Simulation summary

Li2 Na1 Rh3 Sn3 Zr3 [Imm2] was studied in MACE-MPA-0 (machine-learned potential), where its volume equals 17.2 Å³/atom.
Within DFT (PBEsol), ordered InP₀.₈Sb₀.₂ [Imm2] (remark: without LO-TO splitting) is found to have a top optical phonon of 327 cm-1.
Within DFT (PBEsol), Ba1 O2 Zn1 [Cmcm] is found to have a volume of 15.2 Å³/atom. In the lab, Ba1 O2 Zn1 (P3121) shows a volume of 16.84 Å³/atom (diffraction).
Within hybrid DFT (HSE06), RbNaO6 [C2/m] is found to have a density of states within about 0.2 eV of the Fermi level of 0.783 states/eV per atom.
ordered SrZn₀.₅Hg₁.₅Al₂ [Amm2] was studied in DFT (r2SCAN), where its energy of formation equals -0.36 eV/atom.
C11b Zr₂Pd was studied in PET-OMAD-S (machine-learned potential) (remark: without LO-TO splitting), where its top optical phonon equals 220 cm-1.
Ga3 Hf2 Ir3 Mg3 Ti1 [Imm2] (ε_biax = +1.2% in the (001) plane) was studied in HISS, where its computed smallest direct gap equals 1.802 eV.
Pt3Cu [I4/mmm] (on the lattice of Co3Cu) was studied in MACE-MPA-0 (machine-learned potential), where its lowest optical phonon at the zone centre (negative if imaginary) equals 195.9 cm⁻¹.